Q: What does RPBE give for NiIr (space group P4/mmm) (1 + 1 superlattice)?
A: The bulk resistivity × MFP, c direction is 5.342 10⁻¹⁶ Ω m².

Task: estimate the HSE06@PBE result for a freestanding sheet of calcium chloride.
Answer: E_vac − E_VBM 9.23 eV

Q: What does LDA give for A15 Mo₃Ge?
A: The E_f is -0.21 eV per atom.
As measured, it has a formation enthalpy of -21 kJ/mol.

Q: What does r2SCAN give for CsLuSeS (space group P2/m) (1 + 1 superlattice) (remark: doubtful)?
A: The conduction-band effective mass is 0.44 mₑ.

Q: What does vdW-DF give for Cr1 Mo1 N2 (space group P3m1) (superlattice with 4/4 periodicity) (remark: doubtful: it includes the strain energy of another functional's geometry)?
A: The E_f is -0.53 eV per atom.

Q: What does PET-MAD-S 1.6 (machine-learned potential) give for InNb3 (space group Pm-3n)?
A: The mean atomic volume is 18.8 Å³ per atom.
In experiments on it, the volume is 18.64 Å³/atom (diffraction).

Task: estimate the PBE+D3(BJ) result for MoTaSe2S2 (space group P3m1) (4 + 4 superlattice).
Answer: D_calc 7.181 g/cc, mean nearest-neighbour distance 2.498 Å, lattice parameter a 3.286 Å, c 24.67 Å, avg. distance from S to its 3 NNs 2.449 Å and avg. distance from Se to its 3 NNs 2.548 Å

Task: estimate the PBEsol result for Bi1 K2 La2 Sb1 (space group Imm2) (superlattice with 1/1 periodicity).
Answer: E_f -0.45 eV per atom

Task: estimate the r2SCAN result for Hf1 S1 Te1 (space group P3m1) (remark: doubtful: it includes the strain energy of another functional's geometry).
Answer: E_f -1.38 eV per atom

Task: estimate the r2SCAN result for Zn4TeSeS2 (space group Cm) (1 + 1 superlattice).
Answer: conduction-band effective mass 0.17 mₑ

Task: estimate the PBEsol result for WRuIr2 (space group Pmm2).
Answer: density of states within about 0.4 eV of the Fermi energy 0.612 states/eV per atom

Q: What does PBE give for ordered Mo₀.₅W₀.₅B₂ (space group P3̄m1) (superlattice with 4/4 periodicity)?
A: The density of states within about 0.4 eV of the Fermi energy is 0.289 states/eV per atom.

Task: estimate the PET-MAD-S 1.6 (machine-learned potential) result for a freestanding sheet of Bi1 S1 Sb1 Te2 (remark: doubtful: it includes the strain energy of another functional's geometry).
Answer: E_f -0.18 eV per atom

Task: estimate the GW (G0W0 from PBEsol) result for Hg1 Mg2 Pb1 Se4 (space group P3m1) (superlattice with 1/1 periodicity).
Answer: calculated energy band gap 1.32 eV

Q: What does LDA give for Ag1 Cu1 In2 S4 (space group P4̄m2) (superlattice with 1/1 periodicity)?
A: The E_f is -0.57 eV per atom.

Q: What does PBEsol give for Fe4 Pd1 Ru1 (space group Cmmm) (superlattice with 1/1 periodicity)?
A: The magnetic moment is 1.91 μB/atom.

Task: estimate the LDA result for half-Heusler TiPtGe.
Answer: conduction-band effective mass 0.55 mₑ

Task: estimate the PBEsol result for C1 N2 Nb1 V2 (space group Amm2).
Answer: E_f -0.83 eV per atom

Task: estimate the rev-vdW-DF2 result for a freestanding sheet of lead(II) chloride (bilayer, 180° twist, Cl on top of Cl).
Answer: adhesion energy between the two layers 0.081 J/m²

Q: What does LDA give for a freestanding sheet of Hg1 Pb1 Te2?
A: The EA is 4.99 eV.

Q: What does MACE-MPA-0 (machine-learned potential) give for Mg2 O2 S1 Se1 (space group R3m) (superlattice with 1/1 periodicity)?
A: The E_f is -1.30 eV per atom.

Q: What does PBE give for Al1 As1 Te2 Zr2 (space group P4̄m2)?
A: The E_f is -0.84 eV per atom.

Q: What does MACE-MPA-0 (machine-learned potential) give for Al1 As1 Ga1 P1 (space group P3m1) (superlattice with 3/3 periodicity)?
A: The mean atomic volume is 22.1 Å³ per atom.

Q: What does r2SCAN give for PtNiSiGe (space group P21) (2 + 2 superlattice) (remark: doubtful: it includes the strain energy of another functional's geometry)?
A: The E_f is -0.45 eV per atom.